compound  symmetry  case  experiment  method  remark  highest optical phonon frequency at Γ [cm⁻¹]
rhombohedral CsAsTe<sub>2</sub>  R3m  -  -  PET-MAD-S 1.6+D3(BJ) (machine-learned potential)  without LO-TO splitting  181
tetragonal V<sub>3</sub>Mo<sub>5</sub>  P4/mmm  at 4 GPa  -  r2SCAN  without LO-TO splitting  317
orthorhombic Ba<sub>2</sub>CuO<sub>3</sub>  Immm  -  -  PET-MAD-S 1.6 (machine-learned potential)  without LO-TO splitting  457
VGeSb  I4mm  -  -  N12  without LO-TO splitting  235
tetragonal Ba<sub>2</sub>ZnTe<sub>2</sub>F<sub>2</sub>  P-4m2  +3.38% shear deformation between [001] and [100]  -  r2SCAN  without LO-TO splitting  260
orthorhombic Ca<sub>2</sub>ZnNi<sub>2</sub>  Immm  -  -  SevenNet-l3i5 (machine-learned potential)  without LO-TO splitting  215
4H-SiC  P6<sub>3</sub>mc  +1.5% shear deformation between [0001] and [1-100]  unstrained SiC (3C (zinc blende), F-43m): highest zone-centre phonon = 797.5 cm⁻¹ (292 K, FTIR reflectance)  LDA  without LO-TO splitting  918
NiAs-type NbS  P63/mmc  -1.5% biaxial strain in the (10-10) plane  -  HISS  without LO-TO splitting  414